Task: estimate the PBEsol result for PbSiS4 [No. 82] (pressure: 3 GPa).
Answer: mean atomic volume 22.2 A^3/atom

Task: estimate the EAM (force field) result for FeMoTi2 [No. 10] (remark: doubtful: it relaxed to a cell whose proportions differ from the given one's by over 8%).
Answer: mean atomic volume 15.4 A^3/atom

Task: estimate the GFN1-xTB (tight binding) result for 1T-TiSe2 (pressure: 6 GPa) (remark: doubtful: it relaxed to a cell whose proportions differ from the given one's by over 8%).
Answer: mean atomic volume 17.8 A^3/atom
When TiSe2 (P-3m1) at ambient pressure is measured, the volume is 21.60 Å³/atom (diffraction).

Task: estimate the PET-MAD-S 1.6 (machine-learned potential) result for Ga3InSb4 [No. 115].
Answer: mean atomic volume 30.4 A^3/atom

Q: What does PBE give for Fe4GeSi3 [No. 146] (-1% (0001) biaxial strain)?
A: The mean atomic volume is 11.2 A^3/atom.

Q: What does WC give for AlCu2Ni [No. 216] (pressure: 6 GPa)?
A: The mean atomic volume is 11.3 A^3/atom.

Q: What does WC give for NiAs-type SnPt?
A: The mean atomic volume is 20.1 A^3/atom.
In the lab, it shows a volume of 19.91 Å³/atom (diffraction).

Task: estimate the PBEsol result for Pb3SnTeSe3 [No. 8].
Answer: mean atomic volume 30.4 A^3/atom

Task: estimate the CHGNet 0.3.0 (machine-learned potential) result for Rb2GeSe3 [C2/m] (-2.4% uniaxial strain along [001]).
Answer: mean atomic volume 36.4 A^3/atom
Experimentally, unstrained Rb2GeSe3 (C2/m) has a volume of 33.99 Å³/atom (diffraction).

Q: What does PBEsol give for Pb4SeSTe2 [No. 10]?
A: The mean atomic volume is 30.1 A^3/atom.

Q: What does SevenNet-l3i5+D3(BJ) (machine-learned potential) give for Mn3NiLi2O8 [No. 166] (remark: not the ground state)?
A: The mean atomic volume is 10.1 A^3/atom.

Task: estimate the revPBE+D3(BJ) result for Ga3InSe4 [No. 156] (+2.4% axial strain in the [11-20] direction).
Answer: mean atomic volume 26.1 A^3/atom